crystal	symmetry	case	functional	remark	result	measured
Ruddlesden-Popper distrontium stannate	I4/mmm	-2.4% (100) biaxial strain	DFT (PBEsol)	-	min. optical phonon freq. at Γ (imag. as negative) 73.23 cm^-1	-
HfW₂N₃	P3̄m1	external pressure of 4 GPa	DFT (PBE)	-	volumetric change -1.233 %	-
ZrSi₅C₅Sn	P3m1	-	DFT (PBEsol)	-	density ρ 4.364 g cm⁻³; average nearest-neighbor distance 1.970 Å; unit cell dimension a 3.159 Å; unit-cell edge length c 18.08 Å; mean Zr-site bond distance (CN = 4) 2.791 Å	-
yttrium monoaluminate	R3̄c	-2.4% strain applied along the [0001] axis	DFT (PBEsol)	-	average Poisson strain 0.441 %	-
TaNbN2	P3m1	-	PET-MAD-S 1.6 (machine-learned potential)	without LO-TO splitting	maximum zone-center phonon frequency (no LO-TO splitting) 700 cm^-1	-
ordered Hf₀.₅Zr₀.₅O₂	P2₁	-1.6% (100) biaxial strain	HSE06@PBE	-	theoretical band gap E_g 5.6 eV	-
La₂ZrN₂S₂	P6̄m2	-	DFT (PBEsol)	-	theoretical smallest direct gap 0.260 eV	-
Ag3Zn3Sn2	Pmm2	-	PET-OMAD-S (machine-learned potential)	-	enthalpy of formation 0.0 eV/atom	-
Lu₃GaO₆	R3	-	HSE06 hybrid DFT	-	theoretical band gap E_g 5.6 eV	-
CoNi₂Pt	P2/m	-	SevenNet-l3i5 (machine-learned potential)	without LO-TO splitting	maximum zone-center phonon frequency (no LO-TO splitting) 291 cm^-1	-
hcp palladium	-	-	RPBE	-	D(E) averaged from about 0.2 eV below to about 0.2 eV above E_F 2.467 states/eV per atom; average Fermi velocity 2.279 10⁵ m/s	-
ilmenite-type MgSnO3	R-3	at 2.5 GPa	r2SCAN meta-GGA	-	theoretical band gap E_g 3.6 eV	MgSnO3 (phase not stated): optical gap = 3.38 eV (film, direct allowed, spray-deposited from 1:1 Mg:Sn solution, annealed at 500 C, Tauc plot)
ordered CdS₀.₅Te₀.₅	P4̄m2	-	DFT (PBEsol)	-	density ρ 5.446 g cm⁻³; average nearest-neighbor distance 2.622 Å; unit cell dimension a 4.369 Å; unit-cell edge length c 6.141 Å; mean radius of the first coordination shell around the cadmium site 2.570 Å	-
Sr₂PtTeO₆	I4/m	external pressure of 2 GPa	DFT (PBEsol)	-	atomic volume 14 Å³/atom	-
Cu₂ScAlO₄	P2/m	-	DFT (PBEsol)	-	enthalpy of formation -2.2 eV/atom	-
Si₂GeP₄	P2₁/m	-	PBE+D3	doubtful: it includes the strain energy of another functional's geometry	enthalpy of formation 0.1 eV/atom	-
α-TeVO₄	-	+4.5% uniaxial deformation along [100], cell otherwise fixed	DFT (PBE)	-	largest local spin magnetic moment μ_spin 0.994 Bohr magnetons; total energy per atom referenced to zero strain 6.785 meV/atom; stress along the uniaxial loading direction (positive for tension) 3.870 GPa	-
Ba₂PbTiO₆	Fm3̄m	-	PW91	-	atomic volume 15 Å³/atom	-
InAl5N5P	P3m1	-	DFT-LDA	-	enthalpy of formation -1.3 eV/atom	-
potassium aluminum tetrafluoride	Cmmm	-	DFT (PBEsol)	-	electron effective mass m* 0.57 m0	-
CsCrS2	R-3m	-	DFT (PBE)	-	magnetic moment per atom 0.8 Bohr magnetons per atom	-
MnNbAs2	P-3m1	-2% biaxial strain in the (0001) plane	PW91	-	magnetic moment per atom 0.5 Bohr magnetons per atom	-
ordered Sn₀.₂₅Si₀.₅Ge₀.₂₅O₂	C2	+2.4% strain applied along the [010] axis	DFT (PBEsol)	-	unit cell dimension a 7.105 Å; cell length b 7.292 Å; unit-cell edge length c 7.232 Å; density ρ 3.328 g cm⁻³; average nearest-neighbor distance 1.666 Å; minimum first-shell coordination distance d_min of O 1.629 Å	-
6H-carborundum	P6₃mc	input structure: variant 2 in space group P63mc	DFT (PBEsol)	doubtful: it includes the strain energy of another functional's geometry	energy relative to the P6̄m2 phase -562.4 meV/atom	-
InGaAlN3	P3m1	+1.5% biaxial strain in the (0001) plane	DFT (PBE)	-	electron effective mass m* 0.15 m0	-
ordered Ge₀.₅Si₀.₅O₂	Fmmm	-	r2SCAN meta-GGA	-	electron effective mass m* 0.54 m0	-
Mn₃O₄F₂	Pnnm	-	PBE+U	-	magnetic moment per atom 1.2 Bohr magnetons per atom	-
L12 Ni₃Fe	Pm3̄m	-	PET-OMat-S (machine-learned potential)	-	atomic volume 11 Å³/atom	volume = 11.14 Å³/atom (diffraction)
ordered W₀.₅Mo₀.₅S₀.₅Se₁.₅	Pmn2₁	-1% (010) biaxial strain	GFN1-xTB (tight binding)	-	m_h* (harmonic average over directions) 1.214 m0	-
ordered Mo₀.₅W₀.₅Te₁.₅S₀.₅	-	2D sheet	WC	-	EA 3.9 eV	-
PbMgSeTe	R3m	-	HSE06@PBE	-	theoretical smallest direct gap 1.377 eV	-
Zn₃GeO₄	Cm	external pressure of 8 GPa	HSE06 hybrid DFT	-	theoretical smallest direct gap 2.575 eV	-